Computed values

formula; symmetry; system; method; remark; result; experiment
cinnabar-type HgSe; P3121; (10-10) surface, 13.5 Å film; LDA; doubtful: it includes the strain energy of another functional's geometry; surface energy σ 0.4 J m⁻²; -
(110)-oriented cubic GaN surface; -; 8.0 Å film; PBE0@PBE; -; E_vac − E_CBM 3.7 eV; GaN (P63mc): electron affinity 4.1 eV (n-type)
PtPb; P63/mmc; (11-20) surface, 8.6 Å film; PBEsol; -; surface energy σ 0.9 J m⁻²; -
(11-20)-oriented rhombohedral ordered Sn0.25Ge0.75 surface; R3m; 4.2 Å film, hydrogen-capped; r2SCAN; -; E_vac − E_CBM 3.3 eV; -
trigonal La3YO6; P3m1; F substituting for O (F_O) (site 2 of 6), 16.7% F; PBE; doubtful; "total spin magnetic moment of the cell 0.225 μB; highest spin magnetic moment among all atomic sites 0.039 μB"; -
Si; -; thin film exposing the (001) face, about 10 Å thick; optB88-vdW; doubtful; DOS within ~0.2 eV of E_F 0.383 states/eV per atom; -
(010)-oriented monoclinic ordered InP0.5As0.25Sb0.25 surface; Cm; 8.7 Å film; PBE; -; calculated smallest direct gap 0.932 eV; -
(111)-oriented L12 Ni3Fe surface; Pm-3m; 4.1 Å film; PBE; -; "spin polarization near E_F -66.59 %; highest spin magnetic moment among all atomic sites 2.929 μB"; -
GaAl3As4; P-3m1; Cd substituting for Al (site 2 of 2), 1 in 12; PBEsol; -; DOS within ~0.4 eV of E_F 0.339 states/eV per atom; -
(11-20)-oriented CuPt-ordered GaAs0.5Sb0.5 surface; -; 6.3 Å film; r2SCAN; doubtful: it includes the strain energy of another functional's geometry; surface energy σ 0.6 J m⁻²; -
(11-20)-oriented hexagonal SrAlGe surface; P-6m2; 10.7 Å film; PBEsol; -; surface energy σ 0.9 J m⁻²; -
(11-20)-oriented rhombohedral ordered GaP0.2As0.8 surface; R3m; 6.0 Å film; LAK; -; ionization potential (IP) 5.3 eV; -
tetragonal EuLu3Hg2Cd2; P-4m2; -; MACE-MPA-0 (machine-learned potential); -; "Voigt–Reuss–Hill shear modulus 26.52 GPa; isotropic Young's modulus in the Voigt–Reuss–Hill (VRH) scheme 68.51 GPa; highest zone-center phonon frequency of the computed cell 103.7 cm^-1; ΔH_mix relative to Eu2HgCd (Fm-3m) and Lu2HgCd (Fm-3m) 19.75 meV atom⁻¹; Poisson's ratio ν_H in the Hill approximation 0.292; longitudinal sound velocity v_l (polycrystalline) 2.925 km s⁻¹"; -
(001)-oriented tetragonal PbWO4 surface; -; 5.8 Å film; HSE06@PBE; doubtful: the step to a band edge, which was taken from another method's bands, may not hold here; calculated energy band gap 3.9 eV; bulk PbWO4 (I41/a): optical gap 4.3 eV (exciton peak from polarized reflectivity)
monoclinic TiSi2; C2/c; Al substituting for Si (Al_Si) (12-fold site), 1 in 20; PBE; doubtful: it includes the strain energy of another functional's geometry; substitution energy 0.1 eV; -
(001)-oriented rutile GeO2 surface; -; 5.8 Å film; PBEsol; doubtful: it includes the strain energy of another functional's geometry; surface energy σ 1.8 J m⁻²; -
AlCu; -; (100) film, about 9 Å thick, with Ni for the outermost Al; r2SCAN; -; vacuum work function 4.5 eV; -
cubic ZrNi4Sn; F-43m; Ga substituting for Sn (Ga_Sn), 1 in 4; r2SCAN; -; "cell length a 6.836 Å; mean distance between the dopant and its 16 nearest neighbours 2.833 Å; change in cell volume per atom -1.405 %"; -
tetragonal KIn2Ga2; I4/mmm; -; PBE; -; DOS within ~0.4 eV of E_F 0.315 states/eV per atom; -
Cs2AgBiF6; Fm-3m; In substituting for Ag, 1 in 4; PBEsol; -; "cell length a 9.382 Å; mean distance between the dopant and its 6 nearest neighbours 2.549 Å; change in cell volume per atom 2.067 %"; -
(100)-oriented monoclinic YSc2Al2N5 surface; C2/m; 18.4 Å film; PET-MAD-S 1.6+D3(BJ) (machine-learned potential); -; surface energy σ 3.5 J m⁻²; -
monoclinic ordered Sn0.4Si0.6C; Cm; neutral Si on the Sn site (Si_Sn) (site 1 of 2), 30-atom cell, from the pure elements; WC; doubtful: it includes the strain energy of another functional's geometry; E_f -1.8 eV; -
rhombohedral Mg5Zn2O7; R-3m; -; MACE-MPA-0 (machine-learned potential); -; "Voigt–Reuss–Hill shear modulus 87.88 GPa; isotropic Young's modulus in the Voigt–Reuss–Hill (VRH) scheme 221.7 GPa; elastic stiffness c11 295.9 GPa; elastic stiffness c12 91.01 GPa; elastic stiffness c13 77.03 GPa; elastic stiffness c33 312.9 GPa"; -
(0001)-oriented rhombohedral Li5Sn2 surface; R-3m; 19.8 Å film; LDA (VWN); doubtful: it includes the strain energy of another functional's geometry; surface energy σ 0.9 J m⁻²; -